Calculated properties

[PBEsol] rock salt LaSb (remark: doubtful): electron-phonon resistivity at 300 K = 37.5 μΩ-cm
[PBEsol] HfSi2 in Fddd, orthorhombic: electron-phonon resistivity at 300 K = 11.3 μΩ-cm; vs observed: HfSi2 (Cmcm): resistivity = 62 μΩ cm (bulk cast sputtering target)
[r2SCAN] B2 RuGa, at 1.5 GPa: electron-phonon resistivity at 300 K = 10.1 μΩ-cm
[r2SCAN] γ-TiAl in P4/mmm, +3% biaxial strain in the (001) plane: electron-phonon resistivity at 300 K = 19.4 μΩ-cm; vs observed: unstrained TiAl (phase not stated): resistivity = 48.5 μΩ cm (fused sample)
[PBEsol] hexagonal HfB2, +1.5% shear strain between [1-100] and [11-20]: electron-phonon resistivity at 300 K = 4.8 μΩ-cm; vs observed: unstrained HfB2 (P6/mmm): resistivity = 11 μΩ cm
[PBEsol] hcp Mg in P63/mmc: electron-phonon resistivity at 300 K = 3.7 μΩ-cm; vs observed: resistivity = 4.46 μΩ cm (298 K, 99.80% pure)
[r2SCAN] TiTaAl2 in P4/mmm: electron-phonon resistivity at 300 K = 14.4 μΩ-cm
[PBEsol] anti-NiAs-type NbN, -2% biaxial strain in the (0001) plane: electron-phonon resistivity at 300 K = 14.8 μΩ-cm; vs observed: unstrained NbN (phase not stated): resistivity = 58 μΩ cm
[PBEsol] Nb2InC in P63/mmc, hexagonal, on the lattice of Nb2AlC: electron-phonon resistivity at 300 K = 16.8 μΩ-cm
[PBEsol] Cu: electron-phonon resistivity at 300 K = 1.7 μΩ-cm; vs observed: resistivity = 1.7 μΩ cm (fcc, bulk)
[PBEsol] Ag, +0.75% biaxial strain in the (001) plane (remark: doubtful: the k-mesh, or the interpolation on it, may be too coarse): electron-phonon resistivity at 300 K = 1.6 μΩ-cm; vs observed: unstrained Ag (fcc, Fm-3m): resistivity = 1.62 μΩ cm (293 K)
[PBEsol] HfMoN in P3m1, trigonal, on the lattice of HfMoC: electron-phonon resistivity at 300 K = 22.1 μΩ-cm
[r2SCAN] TiTaC2 in P4/mmm: electron-phonon resistivity at 300 K = 15.3 μΩ-cm
[r2SCAN] Al, -1% biaxial strain in the (110) plane (remark: doubtful: the k-mesh, or the interpolation on it, may be too coarse): electron-phonon resistivity at 300 K = 2.0 μΩ-cm; vs observed: unstrained Al (fcc, Fm-3m): resistivity = 2.65 μΩ cm (300 K)
[PBEsol] TiWAl6 in Cmmm (remark: doubtful): electron-phonon resistivity at 300 K = 43.3 μΩ-cm
[PBEsol] TiP-type ZrAs, -1% biaxial strain in the (0001) plane (remark: doubtful: the k-mesh, or the interpolation on it, may be too coarse): electron-phonon resistivity at 300 K = 29.2 μΩ-cm; vs observed: unstrained ZrAs (P63/mmc): resistivity = 393 μΩ cm (powder, 300 K, four-lead)
[PBEsol] rock-salt TiN in Fm-3m, +1.2% uniaxial strain along [001]: electron-phonon resistivity at 300 K = 15.0 μΩ-cm; vs observed: unstrained TiN (rock-salt, Fm-3m): resistivity = 25 μΩ cm
[PBEsol] tetragonal TiH2: electron-phonon resistivity at 300 K = 23.5 μΩ-cm; vs observed: TiH2 (Fm-3m): resistivity = 71 μΩ cm (polycrystal, 298 K, AC impedance at 10 Hz)
[PBEsol] TiAg in P4/nmm: electron-phonon resistivity at 300 K = 15.7 μΩ-cm
[r2SCAN] hcp Re in P63/mmc, at 10 GPa: electron-phonon resistivity at 300 K = 12.7 μΩ-cm; vs observed: Re (P63/mmc) at ambient pressure: resistivity = 19.3 μΩ cm (293 K, handbook value)
[r2SCAN] fluorite-type PtSn2 in Fm-3m, cubic: electron-phonon resistivity at 300 K = 11.5 μΩ-cm
[PBEsol] CuRh in P-3m1, trigonal: electron-phonon resistivity at 300 K = 10.3 μΩ-cm
[PBEsol] ZrTa2C3 in P-3m1, trigonal: electron-phonon resistivity at 300 K = 17.1 μΩ-cm
[r2SCAN] fluorite-type PtAl2 in Fm-3m, cubic: electron-phonon resistivity at 300 K = 6.9 μΩ-cm